Eu3S4 (I-43d): theory against experiment

Density. Experiment gives 6.27 g/cm³ (x-ray) and 6.26 g/cm³ (pycnometry). Calculations give 6.15 g/cm³ with r2SCAN meta-GGA.

Lattice constant a. In the lab it is 8.527 Å (Th3P4 type), 8.534 Å (Th3P4 type), 8.314 Å (diffraction) and 8.532 Å (single crystal, 300 K). Calculations give 8.305 Å with DFT-LDA, 8.607 Å with rVV10, 8.576 Å with r2SCAN meta-GGA, 8.398 Å with DFT (PBEsol), 8.417 Å with AM05, 8.544 Å with r2SCAN+D4, 8.566 Å with HSE06 hybrid DFT, 8.565 Å with PBE0, 8.493 Å with optB86b-vdW, 8.699 Å with RPBE, 8.448 Å with PBE+D3, 8.569 Å with DFT (PBE), 8.682 Å with BEEF-vdW and 8.412 Å with HSE06+D3.

Curie temperature. In the lab it is 3.8 K (single crystal, from thermal expansion anomaly, capacitive thermal expansion). Calculations give 260 K with r2SCAN+U.

Curie-Weiss temperature. Measurements give 15 K (magnetic susceptibility). Calculations give 297 K with r2SCAN+U.

Band gap. Measurements give 1.7 eV (optical gap, Th3P4 type, optical absorption edge). Calculations give 0.00 eV with HSE06 hybrid DFT, 0.00 eV with PBEsol-1/2, on the r2SCAN structure, 0.00 eV with DFT (PBE), 0.00 eV with r2SCAN+D4, 0.00 eV with vdW-DF-cx, 0.00 eV with rVV10, 0.00 eV with r2SCAN meta-GGA, 0.00 eV with vdW-DF3-opt2, 0.00 eV with DFT (PBEsol), 0.00 eV with optB88-vdW, 0.00 eV with HSE06, on the r2SCAN structure, 0.00 eV with DFT-LDA, 0.00 eV with optB86b-vdW and 0.00 eV with HSE06+D3.

Volume. In the lab it is 20.52 Å³/atom (diffraction). Calculations give 23.58 Å³/atom with LAK, 22.4 Å³/atom with optB88-vdW, 22.1 Å³/atom with r2SCAN+D3, 20.46 Å³/atom with DFT-LDA, 22.44 Å³/atom with PBE0, 21.88 Å³/atom with optB86b-vdW, 22.53 Å³/atom with r2SCAN meta-GGA, 21.3 Å³/atom with AM05, 21.8 Å³/atom with vdW-DF3-opt2, 22.45 Å³/atom with HSE06 hybrid DFT, 21.53 Å³/atom with PBE+D3, 22.48 Å³/atom with DFT (PBE), 21.16 Å³/atom with DFT (PBEsol) and 22.27 Å³/atom with r2SCAN+D4.